Formula	Symmetry	System	experiment	Theory	Remark	net magnetic moment μ [μB per atom]
Mn$_5$Co$_6$Ge	No. 71	uniaxial [001] strain of -1%	-	DFT-PBEsol	-	1.74
Ta$_3$Cr$_4$	No. 139	lattice parameters set to Ta$_3$Nb$_4$ values	-	DFT-PBEsol	-	0.10
MnCo$_2$Al$_3$	No. 123	-	-	DFT-PBEsol	-	0.30
CoRhNiAg	No. 35	-	-	DFT (r2SCAN)	-	0.83
Ru3Cu2Co7	P3m1	on the lattice of Ru3Al2Co7	-	DFT (r2SCAN)	-	1.02
CrPd$_2$Zn$_6$	No. 12	lattice parameters set to CrPd$_2$Au$_6$ values	-	DFT (r2SCAN)	-	0.47
Ni2SiO4	Fd-3m	+1% biaxial strain in the (001) plane	-	r²SCAN+rVV10	-	0.57
Cd$_2$WVN$_4$	No. 187	-	-	AM05	-	0.04
C$_{14}$H$_{20}$MnN$_2$O$_{10}$	No. 2	-	-	rVV10	-	0.11
Li$_6$FeO$_4$	No. 1	-	-	DFT (r2SCAN)	-	0.36
CrB-type manganese monoboride	-	-1.6% (010) biaxial strain	unstrained MnB (Cmcm): saturation moment per atom 0.77 μB (10 K, vibrating-sample magnetometry)	DFT (r2SCAN)	-	0.99
Co$_2$Ga$_2$S$_5$	No. 194	lattice parameters set to Fe$_2$Ga$_2$S$_5$ values	-	r²SCAN+rVV10	-	0.22
MgMnCu$_4$Zn$_2$	No. 123	-	-	DFT (r2SCAN)	-	0.00
rhenium(VI) fluoride	No. 148	under 1 GPa pressure	-	r²SCAN+D3(BJ)	-	0.14
CoNiAgCu	No. 25	-	-	DFT (LDA)	-	0.50
NdCuPb	No. 194	-	-	PBEsol+SOC	not the ground state	1.12
CoRu$_3$Ni$_3$	No. 44	-	-	hybrid DFT (HSE06)	-	0.92
Pb$_3$FeNb$_2$O$_9$	No. 164	-	-	DFT-PBEsol	-	0.27
Ta$_5$Mn$_4$Fe	No. 123	under 16 GPa pressure	-	DFT-PBEsol	-	0.06
CrAlF6	P4/mmm	spins parallel	-	DFT (r2SCAN)	-	0.38
CsFeF$_6$	No. 166	-	-	rSCAN	-	0.38
LaCoGe	No. 129	-	-	DFT (r2SCAN)	doubtful: it relaxed to a cell whose proportions differ from the given one's by over 8%	0.47
Mn2AgSnSe4	I-42m	-	-	DFT-PBEsol	-	0.00
cesium nickel trifluoride	No. 221	-	CsNiF3 (phase not stated): saturation moment per atom 0.12 μB (4.2 K, not the form ordering near 2.7 K)	DFT (LDA)	not the ground state	0.40
CoCuAl	Imma	-	-	DFT (LDA)	-	0.27
GdAgOSe	No. 129	+1.5% (001) biaxial strain	-	DFT-PBEsol	-	1.75
Ta$_2$VFe$_3$	No. 194	-	-	AM05	-	0.63
GeCu$_2$O$_4$	No. 15	-	-	DFT (r2SCAN)	-	0.00
CaCrCl$_6$	No. 148	-	-	r²SCAN+rVV10	-	0.25
Co$_4$NiVS$_8$	No. 160	+3% biaxial strain parallel to (0001), zero out-of-plane strain	-	hybrid DFT (HSE06)	doubtful	0.21
Pt$_2$MoS$_6$	No. 12	-	-	rVV10	-	0.20
Pt4NiHg	P4/mmm	-	-	MGGAC	-	0.31